Computed values

LAK gives Nd3Ga3Ge2O10S3 (P-62c) a volume per atom of 15.8 Å³ per atom.
r²SCAN+rVV10 gives orthorhombic CuGeO3 a volume per atom of 11.7 Å³ per atom. Experiment gives it a volume of 11.98 Å³/atom (diffraction).
B3LYP predicts that olivine LiFePO4 has a volume per atom of 10.6 Å³ per atom. In the lab, it shows a volume of 10.41 Å³/atom (293 K, diffraction).
vdW-DF2 predicts that TlAgSe2 (P-31m) has a volume per atom of 33.4 Å³ per atom. When it is measured, the volume is 28.01 Å³/atom (diffraction).
B3LYP gives BiPS4 (Ibca) a volume per atom of 27.9 Å³ per atom. In the lab, BiPS4 (Ibca) shows a volume of 24.13 Å³/atom (diffraction).
DFT (PBE) gives L12 ScPt3 (Pm-3m) a volume per atom of 16.1 Å³ per atom. In the lab, it shows a volume of 15.45 Å³/atom (diffraction).
AM05 predicts that KNb3O8 (Cmcm) has a volume per atom of 15.3 Å³ per atom. Measurements on it find a volume of 14.91 Å³/atom (diffraction).
r²SCAN+rVV10 predicts that Na2Ti2Sb2O (I4/mmm) has a volume per atom of 20.2 Å³ per atom. In experiments on it, the volume is 20.40 Å³/atom (diffraction).
revPBE predicts that FeSi-type OsSi has a volume per atom of 13.8 Å³ per atom. In the lab, OsSi (P213) shows a volume of 13.22 Å³/atom (diffraction).
DFT (r2SCAN) gives half-Heusler TiNiSn a volume per atom of 17.2 Å³ per atom. Measurements on it find a volume of 17.47 Å³/atom (diffraction).
DFT (PBE) predicts that tetragonal TlS (I4/mcm) has a volume per atom of 27.9 Å³ per atom. In the lab, it shows a volume of 25.76 Å³/atom (diffraction).
DFT (PBEsol) gives AlCl3 (C2/m) a volume per atom of 24.2 Å³ per atom. As measured, it has a volume of 22.09 Å³/atom (diffraction).
SCAN predicts that 1T-CrTe2 has a volume per atom of 26.3 Å³ per atom.
DFT (r2SCAN) predicts that Sc2Al (P63/mmc) has a volume per atom of 21.3 Å³ per atom.
PBE+U predicts that MnAl2O4 spinel (Fd-3m) has a volume per atom of 10.2 Å³ per atom.
r²SCAN0 predicts that B2 PdAl (Pm-3m) has a volume per atom of 14.0 Å³ per atom.
PBE+D3 gives Pb3Bi(PO4)3 (Cc) a volume per atom of 15.0 Å³ per atom.
hybrid DFT (HSE06) gives sursassite Mn2Al3Si3O11(OH)3 a volume per atom of 9.1 Å³ per atom. In the lab, Mn2Al3Si3O11(OH)3 (P21/m) shows a volume of 9.33 Å³/atom (diffraction).
revPBE predicts that MgBr2 (P-3m1) (remark: it relaxed far from the starting structure) has a volume per atom of 38.6 Å³ per atom.
revPBE gives InSb2Se4Br (C2/m) (remark: it relaxed far from the starting structure) a volume per atom of 43.1 Å³ per atom. Measurements on InSb2Se4Br (C2/m) find a volume of 27.35 Å³/atom (293 K, diffraction).
LAK predicts that spinel CdCr2O4 (Fd-3m) has a volume per atom of 11.8 Å³ per atom. As measured, CdCr2O4 (Fd-3m) has a volume of 11.34 Å³/atom (diffraction).
r²SCAN+D4 predicts that half-Heusler LiZnN has a volume per atom of 9.5 Å³ per atom. As measured, it has a volume of 9.67 Å³/atom (diffraction).
rev-vdW-DF2 predicts that AlB2-type ScB2 has a volume per atom of 9.9 Å³ per atom. Experiment gives it a volume of 10.08 Å³/atom (diffraction).
hybrid DFT (HSE06) predicts that alpha-WCl6 has a volume per atom of 35.0 Å³ per atom. In experiments on it, the volume is 25.50 Å³/atom (diffraction).
B3LYP predicts that Dy3Ga5O12 garnet has a volume per atom of 11.9 Å³ per atom. In experiments on it, the volume is 11.65 Å³/atom (300 K, diffraction).
LAK predicts that NiAs-type PtSn (P63/mmc) has a volume per atom of 21.4 Å³ per atom. Experimentally, it has a volume of 19.81 Å³/atom (diffraction).
PBE+D3 gives CoS2 (Pa-3) a volume per atom of 13.4 Å³ per atom. In experiments on CoS2 (Pa-3), the volume is 14.16 Å³/atom (295 K, diffraction).
vdW-DF3-opt2 gives V2AlC MAX phase a volume per atom of 11.8 Å³ per atom.
r²SCAN+rVV10 gives rock-salt CrN (Fm-3m) a volume per atom of 8.8 Å³ per atom. Experimentally, it has a volume of 8.92 Å³/atom (diffraction).
r²SCAN+D3 predicts that Li2Pd3B (P4332) has a volume per atom of 12.7 Å³ per atom. In experiments on it, the volume is 12.83 Å³/atom (diffraction).
HSE06+D3 gives Ca10Ge16B6O51 (Pba2) a volume per atom of 11.1 Å³ per atom.
optB86b-vdW predicts that CaWO4 (I41/a) has a volume per atom of 13.0 Å³ per atom. Experimentally, it has a volume of 13.03 Å³/atom (diffraction).